[MACE-MPA-0 (machine-learned potential)] AsCaPZn2 (P3m1): heat of formation = -0.68 eV per atom
[mBJ] O6S2Sn (Pa-3): average electron effective mass = 0.44 m_0
[LDA] potassium hexafluoroarsenate(V) (R-3): atomic volume = 12.3 Å3/atom [experimental value: volume = 14.17 Å³/atom (291 K, diffraction)]
[PBEsol] Se2TeV2, two-dimensional (2D) nanosheet: average nearest-neighbour interatomic distance = 2.517 Å, vertical distance between the top and bottom atoms = 6.551 Å, unit-cell parameter a = 3.428 Å, average V-site bond length (6 nearest neighbors) = 2.571 Å
[PBE+D3(BJ)] HfO3Se3Zr (Pm): heat of formation = -1.60 eV per atom
[PBE0@PBE] C2Mg2O3Te3 (C2): calculated minimum direct band gap = 2.644 eV
[PBEsol] Al11Ga (Amm2): atomic volume = 16.4 Å3/atom
[LDA] delta-tungsten mononitride: atomic volume = 9.9 Å3/atom [experimental value: volume = 10.23 Å³/atom (diffraction)]